PET-OMat-S (machine-learned potential) predicts that Cr2FeAl (Pmmm) (-2.4% biaxial strain in the (001) plane) has a V/N of 12 Å3/atom. DFT-PBEsol gives Nb2AgC (P63/mmc) a C33 of 267.7 GPa, a C44 of 35.36 GPa, a Poisson's ratio (Voigt–Reuss–Hill average) of 0.343, a longitudinal wave speed cL in a polycrystal of 5.462 km/s, a transverse acoustic velocity vT in polycrystalline form of 2.671 km/s and a Debye temperature derived from elastic moduli of 363.8 K. DD-PBE0 gives half-Heusler HfPtGe (F-43m) (+2.4% uniaxial strain along [001]) a theoretical Eg (direct) of 1.424 eV. r²SCAN+rVV10 predicts that Cd3Hg3S2Se4 (P1) (remark: doubtful: it includes the strain energy of another functional's geometry) has a ΔEf of -0.5 eV per atom. MS0 predicts that NaLaSe2 (R-3m) has a V/N of 28 Å3/atom. DFT (LDA) predicts that TiPdNiGa (F-43m) has a density of states within about 0.2 eV of the Fermi energy of 0.820 states/eV per atom and a mean magnitude of the group velocity on the Fermi surface of 2.912 10⁵ m/s. DFT-HSE06 predicts that Pd5Pb (R32) has a V/N of 16 Å3/atom. rigid-ion Morse (force field) gives ramsdellite TiO2 (Pnma) (at 5 GPa) (remark: without LO-TO splitting) an ω_max(Γ) of 905 1/cm. When TiO2 (rutile, P42/mnm) at ambient pressure is measured, the highest zone-centre phonon is 826 cm⁻¹ (Raman). r²SCAN-L gives Rb2TeO3 (P321) (+0.75% isotropic strain within the (0001) plane) a V/N of 23 Å3/atom. Experiment gives unstrained Rb2TeO3 (C2/m) a volume of 22.73 Å³/atom (diffraction). HLE16 gives NaBrF2 (P6_3/mmc) (at 12 GPa) a relative permittivity εr (electronic contribution, averaged over directions) of 2.282 and a static refractive index n(0) averaged over directions of 1.511. DFT-r2SCAN predicts that LiMgInO3 (Imm2) has a V/N of 10 Å3/atom. PET-OMat-S (machine-learned potential) predicts that La2NiSn3 (Pmm2) has a lowest zone-center optical phonon frequency (negative if imaginary) of -34.37 1/cm. DFT-r2SCAN gives LaTiTaO6 (P-31c) (-0.5% isotropic strain within the (0001) plane) (remark: without LO-TO splitting) an ω_max(Γ) of 760 1/cm. DFT-r2SCAN predicts that Ge2Sn4Se5Te (P3m1) (-0.5% isotropic strain within the (11-20) plane) (remark: without LO-TO splitting) has an ω_max(Γ) of 181 1/cm. DFT-PBEsol predicts that Zr3PtAl3Ge2 (P-62m) has a C33 of 218.1 GPa, a C44 of 74.28 GPa, a Poisson's ratio (Voigt–Reuss–Hill average) of 0.352, a longitudinal wave speed cL in a polycrystal of 5.119 km/s, a transverse acoustic velocity vT in polycrystalline form of 2.447 km/s and a Debye temperature derived from elastic moduli of 317.0 K. DFT-r2SCAN gives GdBr2I (Cmcm) (remark: without LO-TO splitting) an ω_max(Γ) of 168 1/cm.